ordered Rb<sub>1.5</sub>Li<sub>0.5</sub>O (Pn-3m) was studied in DFT (PBEsol), where its V/N equals 22 Å³/atom.
Within PET-OMat-S (machine-learned potential), β-Si3N4 (P63/m) (+0.75% biaxial strain in the (0001) plane) is found to have a V/N of 11 Å³/atom. In the lab, unstrained Si3N4 (P63/m) shows a volume of 10.40 Å³/atom (295 K, diffraction).